{"compound": "MnPtNi6", "space_group": "Fm-3m", "system": "+2.25% uniaxial strain along [001]", "method": "PBE", "near-Fermi-level density of states (DOS, window half-width ≈ 0.2 eV) [states/eV per atom]": 1.140, "maximum atom-resolved spin moment [Bohr magnetons]": 3.405}
{"compound": "cubic perovskite monostrontium ruthenate", "method": "RPBE", "near-Fermi-level density of states (DOS, window half-width ≈ 0.2 eV) [states/eV per atom]": 0.428, "spin polarisation near the Fermi level [%]": -4.77, "maximum atom-resolved spin moment [Bohr magnetons]": 1.267, "expt.": "SrRuO3 (Pnma): ordered moment = 1.4 μB (for Ru, neutron powder diffraction)"}
{"compound": "Pt2GeSi", "space_group": "Pmc21", "system": "+1.12% shear strain between [001] and [100]", "method": "PBEsol", "near-Fermi-level density of states (DOS, window half-width ≈ 0.2 eV) [states/eV per atom]": 0.233, "strain energy [meV per atom]": 0.363, "shear stress component [GPa]": 0.671}
{"compound": "Zr2WVN4", "space_group": "Cm", "method": "r2SCAN", "near-Fermi-level density of states (DOS, window half-width ≈ 0.2 eV) [states/eV per atom]": 0.391}
{"compound": "PtSnTe₄", "space_group": "P2/m", "system": "+2.4% uniaxial deformation along [010], cell otherwise fixed", "method": "PBE", "near-Fermi-level density of states (DOS, window half-width ≈ 0.2 eV) [states/eV per atom]": 0.348, "strain energy [meV per atom]": 5.138, "stress along the uniaxial loading direction (positive for tension) [GPa]": 2.268}
{"compound": "NbTi₂N₃", "space_group": "P-3m1", "method": "LAK", "near-Fermi-level density of states (DOS, window half-width ≈ 0.2 eV) [states/eV per atom]": 0.440}
{"compound": "fluorite-type CoSi2", "space_group": "Fm-3m", "method": "PBEsol", "near-Fermi-level density of states (DOS, window half-width ≈ 0.2 eV) [states/eV per atom]": 0.339, "Fermi-surface average of v_F [10⁵ m/s]": 7.560, "Hill-averaged shear modulus G_H [GPa]": 72.93, "Hill-averaged Young's modulus [GPa]": 194.5, "elastic stiffness coefficient c11 [GPa]": 262.3, "elastic stiffness coefficient c12 [GPa]": 160.9, "expt.": "Young's modulus = 160 GPa, C11 = 225 GPa (single crystal, 298 K, ultrasonic), C12 = 138 GPa (single crystal, 298 K, ultrasonic)"}
{"compound": "Mo₃TaAs₄", "space_group": "P-6m2", "system": "+2% uniaxial deformation along [0001], cell otherwise fixed", "method": "PBE", "near-Fermi-level density of states (DOS, window half-width ≈ 0.2 eV) [states/eV per atom]": 0.413, "strain energy [meV per atom]": 7.176, "stress along the uniaxial loading direction (positive for tension) [GPa]": 6.910}
{"compound": "RuTiBa₂O₆", "space_group": "P4/mmm", "system": "at 4 gigapascals", "method": "PBE", "near-Fermi-level density of states (DOS, window half-width ≈ 0.2 eV) [states/eV per atom]": 0.372, "spin polarisation near the Fermi level [%]": 17.70}
{"compound": "CdCuAg", "space_group": "Imma", "method": "PBE", "near-Fermi-level density of states (DOS, window half-width ≈ 0.2 eV) [states/eV per atom]": 0.341}
{"compound": "WNbTaC₃", "space_group": "P3m1", "system": "(0001) plane strained biaxially by -1%", "method": "r2SCAN", "near-Fermi-level density of states (DOS, window half-width ≈ 0.2 eV) [states/eV per atom]": 0.388, "strain energy [meV per atom]": 3.958, "average in-plane normal stress (+ tensile, − compressive) [GPa]": -6.099}
{"compound": "B2 cobalt monosilicide", "method": "r2SCAN", "near-Fermi-level density of states (DOS, window half-width ≈ 0.2 eV) [states/eV per atom]": 0.343, "spin polarisation near the Fermi level [%]": -46.13, "maximum atom-resolved spin moment [Bohr magnetons]": 0.943, "ΔE relative to P213 [meV per atom]": 154.3}